First-principles data

At the PBEsol level, ordered Hf0.5Zr0.5C in I4_1/amd shows a formation energy of -1.0 eV atom⁻¹.
At the PBEsol level, VSc in Pm-3m (remark: not the ground state) shows a formation energy of 0.4 eV atom⁻¹.
According to rSCAN, L12 PdPt3 (remark: doubtful: it includes the strain energy of another functional's geometry) has a formation energy of 0.0 eV atom⁻¹.
According to PBEsol, InBSbP in P3m1 has a formation energy of 0.0 eV atom⁻¹.
At the PET-OMat-S (machine-learned potential) level, MoCoAgCu in F-43m shows a formation energy of 0.4 eV atom⁻¹.
According to SCAN, LiAsCl6 in R-3 (remark: doubtful: it includes the strain energy of another functional's geometry) has a formation energy of -0.9 eV atom⁻¹.
According to PBEsol, PtCuAl3 in P3m1 has a formation energy of -0.6 eV atom⁻¹.
At the PBEsol level, ordered Cs0.25K0.75Cl in Pm-3m shows a formation energy of -2.0 eV atom⁻¹.
According to r2SCAN, TiWTaAl in F-43m has a formation energy of -0.2 eV atom⁻¹.
At the r2SCAN level, BaAgTeF in P4/nmm (remark: doubtful: it includes the strain energy of another functional's geometry) shows a formation energy of -2.2 eV atom⁻¹.
At the LDA level, Cu2ScGaO4 in R-3m (1/1 superlattice) (remark: doubtful: it includes the strain energy of another functional's geometry) shows a formation energy of -2.1 eV atom⁻¹.
In experiments on AgInTe2 (I-42d), the formation enthalpy is -123 kJ/mol. According to LDA, AgInTe2 in I-42d has a formation energy of -0.2 eV atom⁻¹.
According to PBEsol, Ru2AlSi in P4/mmm (2/2 superlattice) has a formation energy of -0.7 eV atom⁻¹.
When PdTe (P63/mmc) is measured, the formation enthalpy is -39 kJ/mol (298 K). At the r2SCAN level, kotulskite (PdTe) in P63/mmc shows a formation energy of -0.4 eV atom⁻¹.
At the rev-vdW-DF2 level, TiSiC2 in R3m shows a formation energy of -0.1 eV atom⁻¹.
As measured, ZnSe (F-43m) has a formation enthalpy of -170.3 kJ/mol. At the optB88-vdW level, B1 ZnSe shows a formation energy of -0.5 eV atom⁻¹.
At the SCAN level, L12 Pt3In shows a formation energy of -0.4 eV atom⁻¹.
At the TPSS level, TaNbCN in Pmm2 (remark: doubtful: it includes the strain energy of another functional's geometry) shows a formation energy of -0.8 eV atom⁻¹.
At the PET-MAD-S 1.6 (machine-learned potential) level, LiGa2 in Fm-3m shows a formation energy of 0.0 eV atom⁻¹.
At the PET-OMAD-S (machine-learned potential) level, Cs3KH4 in Pm-3m shows a formation energy of -0.2 eV atom⁻¹.
In experiments on LaZn5 (P6/mmm), the formation enthalpy is -188.4 kJ/mol (powder, 298 K, solution calorimetry in liquid tin). At the optB88-vdW level, LaZn5 in P6/mmm shows a formation energy of -0.3 eV atom⁻¹.
At the PBEsol level, chalcopyrite AgAlS2 shows a formation energy of -0.8 eV atom⁻¹.
According to PET-OMat-S (machine-learned potential), ordered Ta0.4Nb0.6 in R-3m has a formation energy of 0.0 eV atom⁻¹.
At the PBEsol level, TiAgCuAl in P4mm shows a formation energy of -0.2 eV atom⁻¹.